Simulation summary

Crystal & Symmetry & Case & Method & Remark & Result & experiment \\
\hline
NbIr & Pmma & Mo substituting for Nb (site 2 of 2), 1 in 12 & r2SCAN & - & substitution energy 0.45 eV & - \\
TiBiSe$_2$ & P-6m2 & - & PBEsol & - & net moment 0.06 μB per atom & - \\
ScIrO$_4$ (001) surface & P2$_1$/c & 7.0 Å thin film & optPBE-vdW & - & ionization potential 5.92 eV & - \\
TiHg (110) surface & P4/mmm & 12.7 Å thin film & HSE06 & - & net moment 0.71 μB per atom & - \\
Hf$_4$TiSSe$_9$ & Cm & freestanding sheet, thickness 1 layer & r2SCAN+D3(BJ) & - & ionization potential 5.84 eV & - \\
BaMgS$_2$ (100) surface & Pnma & 14.3 Å thin film & HSE06 & - & mean distance to the nearest neighbour 2.580 Å; distance between the film's outermost nuclei 15.62 Å; shortest distance between two atoms 2.318 Å & - \\
NbCoP (100) surface & Pnma & 12.1 Å thin film & MS-PBEl & - & work function 4.58 eV & - \\
Hf$_5$S$_8$Se$_2$ & P3m1 & - & HLE17 & - & calculated widest gap near the Fermi level 0.964 eV; calculated gap between filled and empty levels 0.964 eV & HfS1.6Se0.4 (alloy, P-3m1): band gap 1.73 eV (300 K, optical absorption edge) \\
PdIn & P6/mmm & cadmium substituting for indium (site 2 of 2), 1 out of 18 & r2SCAN & - & lattice constant a 5.601 Å; lattice constant c 4.485 Å; mean distance from the doped site to its 6 nearest neighbours 2.789 Å; change in volume per atom -0.019 % & - \\
MgLa2HfO6 & P21/c & N substituting for O (site 3 of 3), 8.33% N & HSE06 & - & calculated widest gap near the Fermi level 2.917 eV; calculated gap between filled and empty levels 2.104 eV; net spin moment of the cell 1 μB; largest spin moment on one atom 0.708 μB & - \\
filled skutterudite YRu$_4$P$_{12}$ & - & - & vdW-DF3-opt2 & doubtful: it includes the strain energy of another functional's geometry & energy of formation -0.67 eV per atom & - \\
YCoAl2 & - & (001) film, about 14 Å thick, with Ge for the outermost Al & BEEF-vdW & - & work function 4.41 eV & - \\
CaYIrZn & C2 & - & HSEsol+SOC & - & calculated band gap 0.00 eV & - \\
Ba3Mg4La & P4/mmm & Y substituting for La, 1 in 4 & PBEsol & - & substitution energy 0.04 eV & - \\
CrMn$_2$Si & Fm-3m & cadmium substituting for manganese, 1 out of 16 & r2SCAN & - & density of states within about 0.4 eV of the Fermi level 0.657 states/eV per atom & - \\
Rh4PtAl5 & P4/mmm & neutral Rh vacancy (site 1 of 2), 40-atom cell, from the pure elements & PBEsol & - & defect formation energy 2.26 eV & - \\